Calculated properties

We ran r²SCAN+rVV10 on rutile MnF2 (space group P42/mnm) and found that its lattice constant a is 4.844 Å and its lattice constant c is 3.288 Å. As measured, it has a = 4.873, c = 3.31 Å (rutile).

When CsBi4Te6 (space group C2/m) is calculated with BLYP (remark: it relaxed far from the starting structure), the lattice constant a is 54.688 Å, the lattice constant b is 4.585 Å, the lattice constant c is 15.365 Å and the cell angle β is 97.50 degrees. In the lab, it shows a = 51.92, b = 4.402, c = 14.512 Å (single crystal, 293 K, single-crystal X-ray diffraction, on the paper's own axes).

When ilmenite (iron(II) titanate) is calculated with revPBE, the formation energy is -2.07 eV per atom. In the lab, it shows a formation enthalpy of -288.5 kcal/mol (ilmenite).

When half-Heusler MnNiSb (space group F-43m) is calculated with r²SCAN+D3, the magnetic moment is 1.35 μB per atom. When it is measured, the saturation moment per atom is 1.3 μB (C1b).

When thallium arsenic selenide (space group #160) is calculated with DFT-r2SCAN, the lattice constant a is 10.077 Å and the lattice constant c is 7.193 Å. In experiments on it, a = 9.8, c = 7.08 Å.

We ran AM05 on B1 niobium carbide and found that its bulk modulus is 324 GPa. Experiment gives NbC (Fm-3m) a bulk modulus of 300 GPa (ultrasonic).

We ran optB86b-vdW on CaP<sub>2</sub>Zn<sub>2</sub> (space group #164) and found that its lattice constant a is 4.015 Å and its lattice constant c is 6.764 Å. As measured, it has a = 4.038, c = 6.836 Å (trigonal P-3m1 Zintl phase, powder X-ray diffraction refinement).

We ran PBE+D3 on Heusler Mn2VGa (space group Fm-3m) and found that its formation energy is -0.27 eV per atom.